Calculated properties

Zn2SSe (space group P-4m2), +1.5% biaxial strain in the (001) plane; PET-OMat-S (machine-learned potential); energy relative to the unstrained cell: 2.508 meV/atom; mean in-plane stress, positive in tension: 1.207 GPa
vacancy-ordered double perovskite cesium hexabromotellurate(IV); DFT-HSE06; calculated band gap: 2.6 eV [lab value: optical gap 2.2 eV (optical)]